Simulation summary

With r2SCAN+rVV10 shifted to the HSE06 gap, we obtain for C10H4N4S4 (P21/c) a static refractive index n(0) of 2.22, an ε_∞ of 4.93, an optical constant n at 589 nm of 2.79, an optical anisotropy Δn in the long-wavelength limit of 0.331, a Δn at 589 nm of 1.077 and a direct absorption onset at α = 1 μm⁻¹ of 2.21 eV. With r2SCAN+U shifted to the HSE06 gap, we obtain for CeMn₂O₆Sn (R3, #146) a n(E ⊥ c) at 589 nm of 2.31 and a real part of the refractive index for E ∥ c at 589 nm of 2.24. Calculations on Cl₆CsSbSr (P312, #149) with r2SCAN+rVV10 yield an average partial charge on cesium by Bader partitioning of 0.90 e, an average partial charge on strontium by Bader partitioning of 1.63 e, an average partial charge on antimony by Bader partitioning of 1.71 e and an average partial charge on chlorine by Bader partitioning of -0.71 e. Calculations on CsEuS₂ (R-3m, #166) with r2SCAN+rVV10 yield an enthalpy of formation of -1.86 eV per atom. Calculations on CoO₄V (Cmcm, #63) with r2SCAN+U yield a cell volume per atom of 10.6 Å^3/atom. Calculations on Ga₄PdSr (Cmcm, #63) with r2SCAN meta-GGA yield a free-carrier plasma energy without interband screening of 4.98 eV, a minimum unscreened plasma energy over polarizations of 4.09 eV, a lowest plasmon energy of 13.26 eV, a −ε_1/ε_2 at 633 nm of 0.74, a solar absorptance at zero transmittance of 28 % and a visible light transmission (VLT) through a 10 nm film of 21 %. With r2SCAN meta-GGA, we obtain for CuMgPdZn (F-43m, #216) a real permittivity ε′ at 633 nm of -13 and an imaginary relative permittivity (2nk) at 633 nm of 1.7. Calculations on LaTe₈Tl₄Y₃ (R-3m, #166) with r2SCAN+rVV10 yield a first-neighbor distance r(Y–Te) of 3.10 Å, a first-neighbor distance r(La–Te) of 3.19 Å and a first-neighbor distance r(Tl–Te) of 3.38 Å. Calculations on tantalum(IV) telluride (P-6m2, #187) with r2SCAN+rVV10 yield an enthalpy of formation of -0.40 eV per atom. Calculations on C₅H₁₁N₃S (P2₁/c, #14) with r2SCAN+rVV10 yield a cell volume per atom of 8.6 Å^3/atom. Measurements on it find a volume of 9.62 Å³/atom (220 K, diffraction). Calculations on InLaTe₂ (R3m, #160) with r2SCAN+rVV10 yield an electron effective mass in the ab plane of 0.67 m0 and an electron effective mass along the c axis of 0.59 m0. Calculations on Ba₄CuIrZn₂ (P-6m2, #187) with r2SCAN+rVV10 yield a Ba 5p orbital occupancy per atom of 6.0, a Ba 5p-band center vs. E_F (occupied states) of -14.23 eV, an Ir 5d orbital occupancy per atom of 8.8, an Ir 5d-band center vs. E_F (occupied states) of -2.04 eV, a Cu 3d orbital occupancy per atom of 9.9 and a Cu 3d-band center vs. E_F (occupied states) of -3.09 eV.